HSE12s gives Pt-site Ir in Pd1 Pt2 Si4 (No. 166) (site fraction 1/8) a density of states within about 0.4 eV of the Fermi level of 0.265 states/eV per atom.
r²SCAN-L gives Ti-site Ta (site 1 of 5) in Al1 Ti1 (No. 156) (site fraction 1/20) (remark: doubtful: it includes the strain energy of another functional's geometry) a substitution energy of 0.30 eV.
SOGGA11 gives a neutral Y-on-Ni antisite in YNiP (P63/mmc) (36-atom cell, from the pure elements) (remark: doubtful: it includes the strain energy of another functional's geometry) a formation energy of 4.00 eV.
LDA gives neutral Te on the Hg site in Hg1 Se2 Te1 (No. 12) (supercell size: 36 atoms) a calculated gap between filled and empty levels of 0.000 eV.
r²SCAN+SOC gives Al substituting for Sn (site 2 of 2) in TaPd12Sn3 (P4/mmm) (1 in 6) (remark: doubtful: it includes the strain energy of another functional's geometry) a substitution energy of -0.69 eV.
r²SCAN+SOC gives neutral Y on the Mg site (next to 4 Mg and 4 Y) in Ag1 Mg2 Y1 (No. 216) (supercell size: 32 atoms) a density of states within about 0.4 eV of the Fermi level of 0.490 states/eV per atom.
PBEsol predicts that Zr2Ta3C5 (I4/mmm) has a formation energy of -0.78 eV per atom.
LDA predicts that Al1 Ir2 Zn1 (No. 225) (remark: doubtful: it includes the strain energy of another functional's geometry) has a formation energy of -0.60 eV per atom.
EV93 predicts that the (11-20) surface of CdInAsS (R3m) (12.7 Å film) has an ionization potential of 5.01 eV.
r2SCAN gives CoPt4Pd (P4/mmm) a net magnetic moment of 0.64 μB per atom.
BEEF-vdW predicts that the (100) face of Rh2 Ta1 (No. 65) (5.8 Å slab) has a work function of 4.84 eV.
r2SCAN predicts that a neutral Pb vacancy (site 2 of 3) in MgPb6S7 (P-1) (28-atom cell, from the pure elements) has a formation energy of 2.58 eV.
PBEsol predicts that Ni1 Si2 Ti1 (No. 129) has a density of states within about 0.2 eV of the Fermi level of 0.709 states/eV per atom, a shear modulus (Hill average) of 99.24 GPa, a Young's modulus (Hill average) of 243.6 GPa, an elastic constant C11 of 268.0 GPa, an elastic constant C12 of 116.7 GPa and an elastic constant C13 of 91.55 GPa.
r²SCAN+SOC gives the (110) surface of SnPtGe (F-43m) (6.6 Å film) a work function of 4.60 eV.
PBEsol gives Cu1 Hf4 Rh1 Ti3 Zr3 (No. 160) a calculated band gap of 0.00 eV.
r²SCAN+D3(BJ) gives MgAgCl3 (R-3) a formation energy of -1.58 eV per atom.
r2SCAN gives Bi-site Mg in Bi1 In1 Ni2 O6 (No. 146) (site fraction 1/4) a lattice constant a of 5.275 Å, a lattice constant c of 13.36 Å, a mean distance from the doped site to its 6 nearest neighbours of 2.150 Å and a change in volume per atom of -0.679 %.
PET-MAD-S 1.6 (machine-learned potential) gives Sc5CuZn4 (P4/mmm) a volume of 18.3 Å³ per atom.
r2SCAN predicts that Ti-site Ir in hexagonal TiB2 (site fraction 1/8) has a density of states within about 0.4 eV of the Fermi level of 0.228 states/eV per atom.
r2SCAN gives Zn-site Hg in C1 N2 Zn1 (No. 122) (site fraction 1/12) a calculated widest gap near the Fermi level of 3.040 eV and a calculated gap between filled and empty levels of 3.040 eV. Experiment gives undoped C1 N2 Zn1 (I-42d) a band gap of 4.32 eV (indirect gap).
optB88-vdW predicts that a neutral Zr vacancy defect in Cu2 Ga2 Ni1 Pd1 Zr2 (No. 115) (relative to the pure elements, supercell of 32 atoms) (remark: doubtful: it includes the strain energy of another functional's geometry) has a formation energy of 0.61 eV.
r2SCAN gives Hf1 Ir1 Nb2 O8 (No. 65) a volume of 11.8 Å³ per atom.
r2SCAN gives a neutral Ni vacancy defect (site 2 of 4) in Ca3 La1 Ni8 (No. 160) (relative to the pure elements, supercell of 36 atoms) a formation energy of 1.44 eV.
r2SCAN predicts that Pt-site Ni in Ir3 Pt1 (No. 123) (site fraction 1/8) has a lattice constant a of 2.724 Å, a lattice constant c of 7.737 Å, a mean distance from the doped site to its 12 nearest neighbours of 2.726 Å and a change in volume per atom of -0.862 %.
MS0 predicts that an atomically thin sheet of Ga2 I6 Sn1 (No. 146) (layer number N = 1) has an electron affinity of 3.58 eV.
PBEsol predicts that Al2 Ir1 Sc1 (No. 63) has an elastic Debye temperature of 341.3 K.
HISS predicts that the (010) face of Cs2 K2 O4 Os1 (No. 12) (12.8 Å slab) has an ionization potential of 3.82 eV.
rev-vdW-DF2 predicts that the (11-20) face of Ag1 Al1 Zr1 (No. 194) (9.1 Å slab) has a density of states within about 0.2 eV of the Fermi level of 1.038 states/eV per atom.
HSE06+D3 gives Ag1 C8 Cu1 N6 (No. 8) a volume of 15.4 Å³ per atom.
BEEF-vdW gives B1 Ni1 (No. 62) (remark: doubtful: it includes the strain energy of another functional's geometry) a formation energy of -0.21 eV per atom. In the lab, B1 Ni1 (Cmcm) shows a formation enthalpy of -46 kJ/mol, or -0.2384 eV/atom (quoted from thermochemical reference data).
HSE06 predicts that neutral Ge on the Mg site (site 2 of 3) in Ge3 In1 Mg4 Sr2 (No. 115) (relative to the pure elements, supercell of 30 atoms) (remark: doubtful: it includes the strain energy of another functional's geometry) has a formation energy of 1.22 eV.
r²SCAN+SOC gives the (110) face of Ca1 P1 Rh1 (No. 109) (10.2 Å slab) a work function of 3.73 eV.